Computed values

SevenNet-0 (machine-learned potential) predicts that WCrN2 [P-3m1] has an average volume per atom of 9.4 Å3/atom. GGA-PBE predicts that Y11Ni4In9 intermetallic [Cmmm] has a lattice parameter along the a axis of 14.47 Å, a b of 21.72 Å and a lattice constant c of 3.646 Å. Experimentally, Y11Ni4In9 (Cmmm) has a = 14.327 Å (polycrystal, powder X-ray diffraction, on the paper's own axes). PBE+D3(BJ) predicts that WMoS4 [P-6m2] (+1% biaxial strain in the (0001) plane) (remark: without LO-TO splitting) has a top zone-centre optical mode of 463 cm⁻¹. PBE+rVV10L predicts that cubic Pb2LuNbO6 has an effective mass of electrons of 0.27 mₑ. GGA-PBEsol gives gamma-Zn3P2O8 an average volume per atom of 12.3 Å3/atom. Experiment gives Zn3P2O8 (C2/c) a volume of 12.80 Å³/atom (diffraction). revPBE predicts that HfGeO4 [P-4m2] has a formation energy from the elements of -2.10 eV/atom. mBJ gives nickel stannate [R3c] a calculated energy gap of 2.24 eV. GGA-PBE gives CoCu5Sn6 intermetallic [R-3] (biaxial ε_∥ = +1.5%, (0001) plane) a density of states N(E) averaged over approximately E_F ± 0.4 eV of 0.486 states/eV per atom, a ΔE vs. the undeformed cell of 3.327 meV/atom and a mean in-plane stress (negative in compression) of 2.174 GPa. MACE-MPA-0 (machine-learned potential) predicts that ordered Si0.5Sn0.5 [P3m1] has a formation energy from the elements of 0.15 eV/atom. r2SCAN meta-GGA gives WCu5 intermetallic [P6322] (at p = 9 GPa) an average volume per atom of 11.8 Å3/atom. PET-OMat-S (machine-learned potential) gives PtNi3AuZn3 [P-4m2] (-1.6% biaxial strain in the (100) plane) a ΔE vs. the undeformed cell of 3.585 meV/atom and a mean in-plane stress (negative in compression) of -2.768 GPa. HSE06@PBE gives a nanosheet of SnGeSeTe (+1.6% in-plane uniaxial strain perpendicular to the shortest lattice vector) (remark: doubtful: the step to a band edge, which was taken from another method's bands, may not hold here) a calculated energy gap of 0.81 eV. MACE-MPA-0 (machine-learned potential) predicts that HfZr2TiO8 [Amm2] (at 4 GPa) has an average volume per atom of 11.1 Å3/atom. GGA-PBE predicts that the europium strontium oxide EuSrO2 [P2/m] has a lattice parameter along the a axis of 6.302 Å, a b of 3.623 Å, a lattice constant c of 8.881 Å, a density of 6.671 g/cc, a nearest-neighbor distance averaged over all atoms of 2.546 Å and a lattice parameter β (conventional cell) of 90.09 degrees. GGA-PBE gives thallium arsenic selenide [R3m] (biaxial ε_∥ = -1%, (10-10) plane) an average volume per atom of 31.2 Å3/atom. In the lab, unstrained Tl3AsSe3 (R3m) shows a volume of 28.50 Å³/atom (diffraction). GGA-PBEsol predicts that LaPd2 intermetallic [P6/mmm] (biaxial ε_∥ = -2%, (0001) plane) (remark: doubtful) has a ΔE vs. the undeformed cell of 10.74 meV/atom.